Calculated properties

Task: estimate the MACE-MPA-0+D3(BJ) (machine-learned potential) result for double perovskite TaInBa2O6.
Answer: average volume per atom 14.5 Å³/atom

Task: estimate the HISS result for cesium copper fluoride (Cs3CuF6) (space group #2) (at a pressure of 6 GPa).
Answer: average volume per atom 18.1 Å³/atom

Q: What does r²SCAN give for CN (space group Pnnm) (+1% biaxial strain in the (010) plane)?
A: The average volume per atom is 6.3 Å³/atom.

Task: estimate the r²SCAN result for intermetallic Ti2Mo2Pt (space group #139).
Answer: average volume per atom 15.6 Å³/atom

Task: estimate the PET-OMat-S (machine-learned potential) result for intermetallic Pd5Mg (space group #65).
Answer: average volume per atom 15.5 Å³/atom

Task: estimate the GGA-PBEsol result for intermetallic TiCu3Ga4 (space group #123).
Answer: average volume per atom 13.7 Å³/atom

Task: estimate the GGA-PBEsol result for calcium magnesium phosphide (CaMg5P4) (space group #164).
Answer: average volume per atom 20.2 Å³/atom

Q: What does GGA-PBEsol give for intermetallic HfIrCu (space group #63) ((010) biaxial strain, ε = +1.6%)?
A: The average volume per atom is 16.0 Å³/atom.

Task: estimate the mBEEF result for Li2CaSiSTe3 (space group #8) (remark: doubtful: it relaxed to a cell whose proportions differ from the given one's by over 8%).
Answer: average volume per atom 27.3 Å³/atom

Q: What does LDA give for InY4Ga3 (space group P4/mmm)?
A: The average volume per atom is 22.1 Å³/atom.

Q: What does SG4 give for Rb2I2Br3Cl (space group #160)?
A: The average volume per atom is 36.9 Å³/atom.

Q: What does r²SCAN-L give for B2 AlRu ((110) biaxial strain, ε = -1%)?
A: The average volume per atom is 13.2 Å³/atom.
In experiments on unstrained AlRu (Pm-3m), the volume is 13.39 Å³/atom (diffraction).

Q: What does r²SCAN give for strontium calcium tungsten oxide (SrCaW2O8) (space group #82)?
A: The average volume per atom is 13.8 Å³/atom.

Task: estimate the GGA-PBEsol result for intermetallic AgCu (space group #221).
Answer: average volume per atom 14.0 Å³/atom

Q: What does HSE06+D3(BJ) give for Sn3S4Se2 (space group #12) (ε_[010] = -1.5%, uniaxial)?
A: The average volume per atom is 22.7 Å³/atom.

Task: estimate the GGA-PBEsol result for Pb3SiO6 (space group #148).
Answer: average volume per atom 12.5 Å³/atom